Computed values

1. YAlSi (space group Cmcm), neutral point defect V(Si), supercell size: 36 atoms: PBEsol electronic density of states near the Fermi level (within about 0.4 eV) 0.333 states/eV per atom
2. vulcanite (cupric telluride), neutral point defect V(Cu), supercell size: 32 atoms: vdW-DF electronic density of states near the Fermi level (within about 0.4 eV) 0.403 states/eV per atom
3. Ti₅CoIn₂N₂ (space group I4/mmm), point defect Zr(Ti) (site 2 of 2), 20% Zr-doped: WC (remark: not the ground state) electronic density of states near the Fermi level (within about 0.4 eV) 0.915 states/eV per atom, degree of spin polarisation around EF -10.29 %, total magnetic moment per cell 1.361 μB, maximum local spin moment 0.790 μB
4. omega-Zr (space group P6/mmm): PBE electronic density of states near the Fermi level (within about 0.4 eV) 1.036 states/eV per atom
5. HfZr₃Sn₄Te₁₆, two-dimensional structure: r²SCAN electronic density of states near the Fermi level (within about 0.4 eV) 0.320 states/eV per atom
6. HfZrC₂ (space group P4/mmm), neutral point defect Zr(Hf), supercell size: 32 atoms: PBEsol electronic density of states near the Fermi level (within about 0.4 eV) 0.150 states/eV per atom
7. Si₄GeC₃ (space group P4̄3m): RPBE electronic density of states near the Fermi level (within about 0.4 eV) 0.124 states/eV per atom
8. δ-Al₃Ni₂ (space group P3̄m1), point defect Ga(Al) (6-fold site), substitution level 1/18: PBE electronic density of states near the Fermi level (within about 0.4 eV) 0.293 states/eV per atom
9. BaPbSO₆ (space group F4̄3m): r²SCAN+rVV10 (remark: doubtful: the average over energy may be far from the value at the Fermi level itself, and can even change the other way) electronic density of states near the Fermi level (within about 0.4 eV) 0.798 states/eV per atom
10. Na₃AgIn₂ (space group Fd3̄m), point defect Au(Ag), substitution level 1/4: AM05 electronic density of states near the Fermi level (within about 0.4 eV) 0.349 states/eV per atom
11. Hf₃ZrN₄ (space group Pm3̄m), neutral point defect V(Hf), supercell size: 32 atoms: PBEsol electronic density of states near the Fermi level (within about 0.4 eV) 0.291 states/eV per atom
12. Si2CGe (space group P3m1), neutral H interstitial, 32-atom cell: PBE electronic density of states near the Fermi level (within about 0.4 eV) 0.147 states/eV per atom
13. LiMgOs2O6 (space group R32): PBE electronic density of states near the Fermi level (within about 0.4 eV) 0.552 states/eV per atom, GH 72.20 GPa, Hill Young's modulus EH 192.1 GPa, highest Γ-point phonon frequency of the simulation cell 655.6 cm⁻¹, ν_VRH 0.330, aggregate compressional wave velocity VP 5.949 km/s
14. ZrTi₃N₄ (space group Cmmm): PBE electronic density of states near the Fermi level (within about 0.4 eV) 0.420 states/eV per atom
15. indium(II) sulfide (space group Fm3̄m): SCAN electronic density of states near the Fermi level (within about 0.4 eV) 0.425 states/eV per atom
16. MgAl₃ (space group Cmmm), neutral point defect V(Al) (next to 8 Al and 4 Mg), supercell size: 32 atoms: PBEsol (remark: doubtful: the k-mesh, or the interpolation on it, may be too coarse) electronic density of states near the Fermi level (within about 0.4 eV) 0.398 states/eV per atom
17. TiMoS₂Se₂ (space group P3m1), neutral point defect Fᵢ, supercell size: 24 atoms: LDA electronic density of states near the Fermi level (within about 0.4 eV) 0.230 states/eV per atom
18. TaMoSe₃Te (space group P3m1), neutral point defect V(Se) (site 2 of 3), supercell size: 24 atoms: rVV10 (remark: doubtful: the average over energy may be far from the value at the Fermi level itself, and can even change the other way) electronic density of states near the Fermi level (within about 0.4 eV) 0.501 states/eV per atom
19. TiNbB₂ (space group Amm2), point defect Ta(Ti), substitution level 1/7: r²SCAN+D3(BJ) electronic density of states near the Fermi level (within about 0.4 eV) 0.344 states/eV per atom
20. Ge₃Si₂C (space group Cm), point defect Bi(Ge) (next to 1 C), substitution level 1/18: PBE electronic density of states near the Fermi level (within about 0.4 eV) 0.133 states/eV per atom
21. Ru2RhPt (space group Pmm2), Au substituting for Ru (next to 2 Pt, 4 Rh and 6 Ru), 25% Au: SCAN electronic density of states near the Fermi level (within about 0.4 eV) 1.326 states/eV per atom
22. Ru₃Cu (space group P6̄m2): PBE electronic density of states near the Fermi level (within about 0.4 eV) 0.795 states/eV per atom
23. TiCrB (space group P-62m), Cl substituting for B (next to 6 Cr and 3 Ti), 11.1% Cl: PBE electronic density of states near the Fermi level (within about 0.4 eV) 0.717 states/eV per atom, degree of spin polarisation around EF -2.17 %, total magnetic moment per cell 9.414 μB, maximum local spin moment 1.098 μB
24. tantalum disilicide (space group P3₁12), point defect Zr(Ta), substitution level 1/9: PBE electronic density of states near the Fermi level (within about 0.4 eV) 0.281 states/eV per atom
25. Sn₃Ge₅ (space group Pmc2₁), point defect As(Ge) (site 4 of 5), 10% As-doped: PBE+SOC electronic density of states near the Fermi level (within about 0.4 eV) 0.181 states/eV per atom
26. LuFe₂ (space group Fd3̄m): LAK electronic density of states near the Fermi level (within about 0.4 eV) 0.808 states/eV per atom, degree of spin polarisation around EF -65.91 %, maximum local spin moment 2.738 μB [observed: ordered moment 1.69 μB (polycrystal, for Fe, 4.2 K, 57Fe spin-echo NMR)]
27. zirconium(III) nitride (space group I4/mmm), neutral point defect V(N), biaxially strained by -3% in the (001) plane, cell of 32 atoms: PBE electronic density of states near the Fermi level (within about 0.4 eV) 0.340 states/eV per atom
28. 1T-titanium disulphide, neutral point defect V(Ti), biaxially strained by +1.5% in the (0001) plane, cell of 27 atoms: PBE+D3(BJ) (remark: doubtful: the cell, or its vacuum, may be too small for this result) electronic density of states near the Fermi level (within about 0.4 eV) 0.278 states/eV per atom
29. Hf₃InN₄ (space group Pm3̄m): WC electronic density of states near the Fermi level (within about 0.4 eV) 0.274 states/eV per atom
30. Si₃P₄ (space group I4̄3d), neutral point defect P(Si), supercell size: 28 atoms: PBE electronic density of states near the Fermi level (within about 0.4 eV) 0.230 states/eV per atom
31. Zr₃CN (space group R3c), point defect O(N), substitution level 1/6: PBEsol electronic density of states near the Fermi level (within about 0.4 eV) 0.583 states/eV per atom
32. Na₂MnTa₃O₈ (space group R3m): PBEsol electronic density of states near the Fermi level (within about 0.4 eV) 0.266 states/eV per atom, degree of spin polarisation around EF -4.11 %, maximum local spin moment 4.082 μB